First-principles data

crystal	symmetry	case	theory	remark	result	experiment
NH<sub>4</sub>At	Imm2	-	r2SCAN+D3(BJ)	-	average electron effective mass 0.28 m_e	-
CaRu2Ge2	I4/mmm	-	DFT-PBEsol	-	ρ(300 K) 29.3 uOhm cm	-
VZrS<sub>4</sub>	P2/m	-	BEEF-vdW	doubtful: it relaxed to a cell whose proportions differ from the given one's by over 8%	V/N 21.9 Å3/atom	-
MgLa2SiO6	R-3	-	DFT-PBEsol	-	relative permittivity ε<sub>r</sub> (electronic contribution, averaged over directions) 4.742; orientationally averaged refractive index in the long-wavelength limit 2.178; n<sub>e</sub> − n<sub>o</sub> -0.022	-
Ti<sub>3</sub>HfC<sub>2</sub>As<sub>2</sub>	P3m1	-	DFT-HSE06	doubtful: it includes the strain energy of another functional's geometry	ΔH<sub>f</sub> -1.03 eV/atom	-
Cu<sub>2</sub>NbTiSi<sub>4</sub>	P4mm	-	DFT-r2SCAN	-	300 K lattice-scattering resistivity in the basal plane 14.16 uOhm cm; phonon-limited resistivity along the c axis at 300 K 70.96 uOhm cm; λ<sub>ep</sub> 0.153; electron MFP at 300 K 17.35 nm	-
HfMoV4	F-43m	-	WC	-	density of states within about 0.2 eV of the Fermi energy 1.580 states/eV per atom	-
CrAs2	C2/m	-	DFT-PBEsol	-	V/N 14.7 Å3/atom	-
PtPdCs<sub>4</sub>H<sub>4</sub>	Cmmm	-	DFT (LDA)	doubtful: it includes the strain energy of another functional's geometry	ΔH<sub>f</sub> -0.34 eV/atom	-
PtAgSrSi<sub>2</sub>	I-4m2	-	DFT (LDA)	-	V/N 18.3 Å3/atom	-
AlSb	P42/mnm	-	SCAN+rVV10	-	calculated electronic band gap 0.95 eV	AlSb (phase not stated): band gap 1.6 eV (indirect, conduction minimum at X)
AgNb<sub>8</sub>	I4/mmm	biaxially strained by +1% in the (001) plane, cell otherwise fixed	DFT-HSE06	-	calculated electronic band gap 0.00 eV	-
ScBa<sub>2</sub>AsS<sub>6</sub>	Fm-3m	-	rVV10	-	density of states within about 0.4 eV of the Fermi energy 0.610 states/eV per atom	-
In<sub>3</sub>MgBa	I-4m2	(001) in-plane biaxial strain of -0.5%	DFT-HSE06	-	frequency of the lowest Γ-point optical mode (negative values denote imaginary frequencies) 50.27 cm-1	-
Hg<sub>2</sub>MgS<sub>3</sub>	Cc	-	MACE-MPA-0 (machine-learned potential)	without LO-TO splitting	ω<sub>max</sub>(Γ) 313 cm-1	-
Hg<sub>2</sub>CdMg<sub>3</sub>S<sub>6</sub>	C2/m	-	DFT-PBEsol	-	V/N 23.9 Å3/atom	-
Co2GaAl	Fm-3m	-	TPSS	-	calculated electronic band gap 0.00 eV	-
hcp metallic rhodium	P6<sub>3</sub>/mmc	-	DFT (LDA)	-	single-crystal elastic constant C13 219.0 GPa; single-crystal elastic constant C33 539.6 GPa; single-crystal elastic constant C44 88.68 GPa; Poisson's ratio (Voigt–Reuss–Hill average) 0.326; longitudinal wave speed c<sub>L</sub> in a polycrystal 6.131 km s⁻¹; transverse wave speed c<sub>T</sub> in a polycrystalline solid 3.113 km s⁻¹	Rh (Fm-3m): longitudinal speed of sound 6 km/s, transverse speed of sound 3470 m/s, or 3.47 km/s; Rh (fcc, Fm-3m): Poisson's ratio 0.26 (293 K)
CsFr<sub>3</sub>Br<sub>4</sub>Cl<sub>4</sub>	Amm2	-	DFT-PBEsol	-	ΔH<sub>f</sub> -1.43 eV/atom	-
cubic aluminium phosphide	-	uniaxial ε_[110] = +2%, ε<sub>⊥</sub> = 0	DFT-HSE06	-	calculated minimum direct band gap 3.921 eV	unstrained AlP (zincblende, F-43m): smallest direct gap 3.62 eV (298 K)
Pt<sub>4</sub>Cu	I4/m	(001) in-plane biaxial strain of +1.6%	DFT (LDA)	-	calculated electronic band gap 0.00 eV	-
PbGe<sub>5</sub>	P-4m2	-	DFT (LDA)	-	calculated electronic band gap 0.00 eV	-
BaLi<sub>2</sub>S<sub>2</sub>	I4/mmm	-	DFT-HSE06	-	density 3.556 g/cm³; mean NN distance 2.611 angstrom; length of lattice vector a 3.954 angstrom; lattice parameter c 12.86 angstrom; mean bond length between the S site and its 4 nearest neighbours 2.433 angstrom	-
YTiB₄	No. 47	1 + 1 superlattice	DFT-PBEsol	-	B<sub>0</sub> 207 GPa	-
rubidium hexafluorogermanate (Rb<sub>2</sub>GeF<sub>6</sub>)	Fm-3m	lattice parameters set to Cs<sub>2</sub>GeF<sub>6</sub> values	DFT-r2SCAN	-	average electron effective mass 0.63 m_e	-
Zn<sub>4</sub>BeS<sub>4</sub>Se	Imm2	-	DFT-r2SCAN	-	average electron effective mass 0.21 m_e	-
TiZr<sub>5</sub>N<sub>6</sub>	P-3m1	-	DFT-PBEsol	without LO-TO splitting	ω<sub>max</sub>(Γ) 542 cm-1	-
PbVMg	P4/nmm	P = 4 GPa	PET-MAD-S 1.6 (machine-learned potential)	-	V/N 19.5 Å3/atom	-
Al<sub>7</sub>Co	P2/m	-	DFT-r2SCAN	-	λ<sub>ep</sub> 0.462; electron MFP at 300 K 9.533 nm	-
YFe2SiP	I4mm	-	DFT-r2SCAN	without LO-TO splitting	ω<sub>max</sub>(Γ) 433 cm-1	-
IrTi<sub>5</sub>	P4/mmm	-	DFT-PBEsol	-	B<sub>0</sub> 142 GPa	-
kotulskite (PdTe)	P63/mmc	+1.2% biaxial strain in the (10-10) plane	DFT-r2SCAN	-	ρ(300 K) 30.3 uOhm cm	unstrained PdTe (NiAs-type hexagonal, P63/mmc): resistivity 61.7 μΩ cm (single crystal, 300 K, four-probe resistivity)